| Crystal | Symmetry | System | Method | Result | measured |
|---|---|---|---|---|---|
| Hg6Th | P4/mmm | - | r2SCAN | bulk modulus K 60 GPa | - |
| MnCs2F5 | P4/mmm | - | r2SCAN | ΔHf -3.02 eV per atom | - |
| MgPd2 | Pnma | - | r2SCAN | bulk modulus K 128 GPa | - |
| (101) V5Ge3 surface | I4/mcm | - | r2SCAN | γ_surf 1.79 J/m^2 | - |
| Hf5YN6 | C2/m | - | Meep, on r2SCAN | image contrast of the mask's dense lines 99.9 %; mask ΔBF between two pitches 11.1 nm | - |
| ordered Mg0.5Zn0.5Te0.5S0.5 | R3m | - | AMSET without the carriers' screening of phonons (r2SCAN's bands fitted to HSE06's, with spin-orbit coupling) | polar optical phonon (POP) fraction of intrinsic hole scattering at 600 K 93 %; p-type power factor anisotropy at 600 K (AMSET, best-axis peak over worst-axis value at the same doping) 205.5; AMSET best-axis power factor S²σ at optimal hole doping at 600 K 10.8 μW/(cm K²); AMSET electrical conductivity at 600 K for a hole concentration of 10¹⁹ cm⁻³ 40 S/cm; AMSET-calculated mobility at 600 K for a hole concentration of 10¹⁹ cm⁻³ 25 cm²/Vs | - |
| Pd12HfLa3 | P4/mmm | - | r2SCAN | shear modulus 55 GPa; E 144 GPa | - |
| Ca2GeO4 | Pnma | - | r2SCANh | computed direct band gap 5.35 eV; crystallographic density Dx 3.58 g/cm³; energy relative to competing phases -35 meV per atom | density 3.53 g/cm³ (γ, olivine type) |
| Fe3P | Fm-3m | - | r2SCAN | ΔHf -0.10 eV per atom | Fe3P (I-4): formation enthalpy -39 kcal/mol (298 K) |
| arsenopyrite-type RuSbTe | - | - | HSE06 | computed direct band gap 1.28 eV | band gap 0.5 eV (thermal gap, from data above 500 K, resistivity vs temperature) |
| FeMnB2 | P21/m | - | r2SCAN | V/N 8.2 Å³ per atom | - |
| Li2BaMg2Ge2 | R-3m | - | r2SCAN+rVV10 | V/N 22.6 Å³ per atom | volume 22.88 Å³/atom (298 K, diffraction) |
| Bi8Te3 | R-3m | - | r2SCAN+D4 | shear modulus 18 GPa; E 45 GPa | - |
| ThMn2Si2 | I4/mmm | - | r2SCAN | bulk modulus K 106 GPa | - |
| ScO2 | C2/m | - | r2SCAN | computed Kane parameter Ep for the transition across the lowest direct bandgap 0.05 eV | - |
| ZnNi2Si2 | P-3m1 | - | r2SCAN | Ep,mid/Ep,max of the three principal plasma energies 0.97; solar-weighted absorptance of a planar surface 48 %; daylight transmittance at a film thickness of 10 nm 24 %; plasmonic quality factor −ε1/ε2 at 633 nm 0.00; spectral reflectance at 633 nm 46 %; polarization-dependent reflectance difference (633 nm) 2 points | - |
| SnLaCa2N | P4/mmm | - | HSE06 | ΔHf -1.05 eV per atom | - |
| Sn2Se3 | P-3m1 | - | phonons alone in r2SCAN, at 300 K | mean free path of conduction electrons at 300 K with the r2SCAN meta-GGA 4.0 nm | - |
| Ba4Nb2O9 | P63/m | - | MPB, on r2SCAN with the gap of HSE06 | shortest anomalous-dispersion wavelength λ_min of a waveguide 633 nm | - |
| Li2Rb2GeO4 | P-1 | - | r2SCAN | computed direct band gap 4.36 eV | - |
| ordered InAs0.25P0.75 | Amm2 | - | r2SCAN+rVV10 | largest principal value of the r2SCAN BTE lattice thermal conductivity tensor at 300 K 37.14 W/m·K; gain in phonon thermal conductivity at 300 K on removing isotope scattering (r2SCAN with a dispersion correction) 0.36 % | - |
| Ta3TiB4 | Cm | - | r2SCAN | crystallographic density Dx 11.91 g/cm³; energy relative to competing phases -17 meV per atom; cohesive energy 7.58 eV per atom; Fermi-level density of states 0.22 per eV per atom | - |
| GaLuO3 | P63cm | - | r2SCAN+rVV10 | ΔHf -3.05 eV per atom | - |
| AlCdCuTe3 | Cm | - | an independent-particle absorption spectrum (r2SCAN, shifted to HSE06's gap) | computed energy of the absorption threshold above the fundamental gap 0.26 eV; birefringence Δn at 589 nm 0.285; optical constant n at 589 nm 3.16 | - |
| Ti5Se4 | I4/m | - | r2SCAN | bulk modulus K 60 GPa | - |
| (010) Ga5P3Te3 surface | Pmm2 | - | r2SCAN | γ_surf 0.40 J/m^2 | - |
| (201) Th3Si2 surface | P4/mbm | - | r2SCAN | γ_surf 1.31 J/m^2 | - |
| Nd2MgNi2 | P4/mbm | - | r2SCAN | bulk modulus K 65 GPa | - |
| LaB2C2 | P4/mbm | - | r2SCAN | total magnetic moment per atom 0.00 μB/atom | - |
| Ag2Au3Zn3 | Immm | (110) surface | PBEsol | electron work function 4.67 eV | - |
| WZn2O4 | C2/c | - | strained cells' stresses (r2SCAN+U) | P-wave modulus (AMSET input) 153 GPa | - |
| AuPbO2 | P-1 | - | vdW-DF3-opt2 | total magnetic moment per atom 0.00 μB/atom | - |